{"compound": "ordered HgS0.5Se0.5", "space_group": "I-42d", "system": "(110) face, d_slab = 8.5 Å", "method": "HISS", "computed band gap E_g [eV]": 1.68}
{"compound": "ordered Cd0.5Hg0.5Te", "space_group": "I-42d", "system": "(110) face, d_slab = 9.2 Å", "method": "DFT (PBEsol)", "VBM depth below vacuum [eV]": 5.07}
{"compound": "HfPo", "space_group": "P63/mmc", "system": "(11-20) face, d_slab = 9.3 Å", "method": "DFT (PBEsol)", "surface energy [J/m²]": 0.84}
{"compound": "W2TiMoTe8", "space_group": "P-6m2", "system": "neutral Te interstitial, 36-atom cell, from the pure elements", "method": "r²SCAN+rVV10+SOC", "remark": "doubtful: it includes the strain energy of another functional's geometry", "formation energy E_f [eV]": 1.75}
{"compound": "Ba2BiTaO6", "space_group": "R-3", "system": "Ag substituting for Bi, 1 in 4", "method": "DFT (r2SCAN)", "remark": "doubtful: the moment doesn't fit the electron count, so bands are partly filled on this k-mesh", "computed max. energy gap near E_F [eV]": 2.723, "computed HOMO-LUMO gap [eV]": 0.000, "lab value": "Ba2BiTaO6 (R-3): band gap = 3.2 eV (film, 40 nm, optical absorption)"}
{"compound": "MnCo2Al3", "space_group": "P4/mmm", "system": "(110) face, d_slab = 8.0 Å", "method": "DFT (PBEsol)", "work function φ [eV]": 4.84}
{"compound": "W7Mo5", "space_group": "Cmmm", "system": "neutral tungsten-on-molybdenum antisite defect (site 3 of 3), supercell of 24 atoms, under tungsten-rich conditions", "method": "DFT (r2SCAN)", "formation energy E_f [eV]": 0.00}
{"compound": "Sr5O4", "space_group": "I4/m", "system": "(001) surface, 10.4 Å film", "method": "DFT (PBEsol)", "electron affinity χ [eV]": 1.94}
{"compound": "CsLi2Sb", "space_group": "Pmmn", "system": "(100) surface, 9.5 Å film", "method": "DFT (PBEsol)", "VBM depth below vacuum [eV]": 3.39}
{"compound": "Zr3PtCu2Al3", "space_group": "P31m", "system": "neutral Cu vacancy, 27-atom cell", "method": "DFT (r2SCAN)", "average displacement of first-nearest-neighbor atoms away from the defect site [Å]": 0.001, "largest displacement magnitude among host-lattice atoms [Å]": 0.056}
{"compound": "Rh6Al2B", "space_group": "Fm-3m", "system": "(111) face, d_slab = 4.5 Å", "method": "DFT (PBEsol)", "density of electronic states g(E) within roughly 0.2 eV on either side of the Fermi level [states/eV per atom]": 1.353}
{"compound": "ScPd5S", "space_group": "P4/mmm", "system": "neutral sulfur self-interstitial, 28-atom host supercell, chemical potentials taken from the elemental phases", "method": "DFT (PBEsol)", "formation energy E_f [eV]": 1.40}
{"compound": "VCo2Ga3", "space_group": "P4/mmm", "system": "substitutional silicon on the gallium site (13-fold site), 1 of 12 replaced", "method": "SevenNet-0 (machine-learned potential)", "substitution energy E_sub [eV]": -0.82}
{"compound": "ordered Cd0.2Zn0.8Se0.6Te0.4", "space_group": "Imm2", "method": "vdW-DF-C09", "remark": "doubtful", "direction-averaged hole mass m_h (harmonic mean) [m₀]": 0.213}
{"compound": "Na3Tl2Br5", "space_group": "C2/m", "method": "DFT (PBEsol)", "aggregate shear-wave velocity V_S [km s⁻¹]": 1.329, "Debye temperature derived from elastic moduli [K]": 142.2}
{"compound": "SrCa2Te3", "space_group": "Immm", "system": "(001) face, d_slab = 20.4 Å", "method": "LDA (VWN)", "computed E_g^dir [eV]": 1.207}